Calculated properties

- LiAlF4 [P21/c]: DFT (PBEsol) cell volume per atom 10 Å³ per atom
- NaAg(NO3)2 [R-3]: r²SCAN+rVV10 cell volume per atom 12 Å³ per atom
- monoclinic BaBiO3 [C2/m]: HSE06 hybrid DFT cell volume per atom 16 Å³ per atom [measured: volume 16.35 Å³/atom (diffraction)]
- LiSr2Sn3 [P6/mmm]: r²SCAN+rVV10 cell volume per atom 30 Å³ per atom
- (C4H5O2N3)(NH3) [P1]: r²SCAN+D4 cell volume per atom 9 Å³ per atom
- OF2 [Pnma]: rev-vdW-DF2 cell volume per atom 15 Å³ per atom
- LuMgPdIn4 [P4/mmm]: DFT (PBEsol) cell volume per atom 22 Å³ per atom
- Al2Zr3Te8Cl2 [P-3m1]: r²SCAN+D4 cell volume per atom 32 Å³ per atom